1. Ge2Ir3Ni3Si (P-62m): SCAN (remark: doubtful: it includes the strain energy of another functional's geometry) energy of formation -0.3 eV/atom
2. CuGeS4Tl (I-4), in the CuInGeS4 lattice: GGA-PBEsol mean distance to the nearest neighbour 2.284 Å, mean distance from the Tl site to its 4 nearest neighbours 2.546 Å
3. F4MgRbTl (I4mm): r²SCAN energy of formation -3.1 eV/atom
4. Rb5NaSOTe (P4mm): LAK energy of formation -1.1 eV/atom
5. BaNaNb2O6 (P4/mmm): r²SCAN energy of formation -2.9 eV/atom
6. F6MoNaTl2 (Fm-3m): HSE (remark: without LO-TO splitting) top optical phonon 525 cm-1
7. TiHfS3Se (P3m1): MS2 (remark: doubtful: the gap is so narrow that the bands may be inverted) hole mass (harmonic mean over directions) 0.194 m_e
8. Zn3S2Te (I-4m2): HSE lattice constant a 4.020 Å, lattice constant c 16.89 Å, density 4.719 g/cm³, mean distance to the nearest neighbour 2.421 Å, shortest distance from Te to its first shell of neighbours 2.602 Å, longest distance from Te to its first shell of neighbours 2.602 Å
9. AlB4N3P2 (R3m), -3% (0001) biaxial strain: GFN1-xTB (tight binding) energy relative to the unstrained cell 24.14 meV/atom, mean in-plane stress, positive in tension -14.12 GPa
10. Ba4SSe3 (P4/mmm), on the lattice of Sr4SSe3: r²SCAN mean distance to the nearest neighbour 3.088 Å, mean distance from the Ba site to its 6 nearest neighbours 3.109 Å
11. C2F4Lu3Sc (Cm): rVV10 (remark: doubtful) mean electron mass 0.54 m_e
12. 1T-tin(IV) selenide (P-3m1): rVV10 volume 27 Å³/atom; vs observed: volume 25.64 Å³/atom (diffraction)
13. CoIrAg (I4mm), on the lattice of CoNiAg: HSE net moment 1.0 μB/atom
14. AuGaZr (F-43m): WC volume 20 Å³/atom
15. C4Hf3Ta (P4/mmm): HSE density of states within about 0.2 eV of the Fermi level 0.191 states/eV per atom
16. F6NaRu (R-3), +0.5% (0001) biaxial strain: GGA-PBEsol (remark: doubtful: it relaxed to a cell whose proportions differ from the given one's by over 8%; without LO-TO splitting) top optical phonon 652 cm-1
17. BrCoI3Zn (P1): r2SCAN+D3(BJ) (remark: doubtful) hole mass (harmonic mean over directions) 2.999 m_e
18. GaHO2 (R3m): r²SCAN volume 9 Å³/atom; vs observed: GaHO2 (Pnma): volume 8.19 Å³/atom (diffraction)
19. In2Al2PAs3 (P3m1), -2.4% biaxial strain in the (10-10) plane: GGA-PBEsol energy relative to the unstrained cell 11.69 meV/atom, mean in-plane stress, positive in tension -3.201 GPa
20. L12 Ni3Pt (Pm-3m), +1% (001) biaxial strain: PBEsol+DMFT largest lasting moment of a d shell in the paramagnet 0.344 μB, largest instantaneous moment of a d shell 1.058 μB, mass enhancement of the quasiparticles 2.040
21. ordered In0.25Ga0.75As0.5Sb0.5 (R3m): r²SCAN energy of formation -0.3 eV/atom
22. Ni6Cu2C (Fm-3m): PET-OMat-S (machine-learned potential) shear modulus (Hill average) 72.36 GPa, Young's modulus (Hill average) 193.5 GPa, elastic constant C11 268.4 GPa, elastic constant C12 162.2 GPa, elastic constant C44 89.01 GPa, Poisson's ratio (Hill average) 0.337
23. NbRe4 (I4/mmm): r2SCAN+SOC volume 15 Å³/atom
24. GePPd5 (P4/mmm): SevenNet-0 (machine-learned potential) volume 15 Å³/atom